First-principles data

formula & space group & system & theory & result & observed \\
\hline
SrTiO$_3$ (strontium titanium oxide) & R$\bar{3}$c & - & HSE06 & formation energy per atom -3.3 eV per atom & SrTiO3 (Pm-3m): formation enthalpy = -1671 kJ/mol (298 K, Kubaschewski's thermochemical tables) \\
As$_2$InZn & P2/m & lattice fixed to that of InAuAs$_2$ & optB88-vdW & computed band gap 0.0 eV & - \\